RPBE gives ScGaAlBP4 [Pm, #6] (superlattice with 1/1 periodicity) a formation enthalpy of -0.41 eV per atom. r2SCAN+D3(BJ) predicts that a sheet of Al2GeI2 (two layers, turned 180°, I over Al) has a calculated VBM–CBM gap of 0.00 eV. DFT (LDA) predicts that Sn2S2TeSe [P3m1, #156] (superlattice with 2/2 periodicity) has a calculated VBM–CBM gap of 0.00 eV. DFT (PBE) gives Mn3Sn [P63/mmc, #194] an atomic volume of 13.9 Å³ per atom. Measurements on it find a volume of 15.77 Å³/atom (diffraction). vdW-DF-cx gives AsSI [Pnma, #62] a formation enthalpy of -0.58 eV per atom. optB86b-vdW predicts that a 2D sheet of WSeTe (2L, θ = 0°, Te-over-hollow registry) (remark: doubtful) has an E_vac − E_CBM of 4.53 eV. hybrid DFT (HSE06) predicts that a sheet of SnS2 has an E_vac − E_CBM of 4.93 eV. DFT (r2SCAN) gives Li2AgBi [F-43m] a formation enthalpy of -0.39 eV per atom.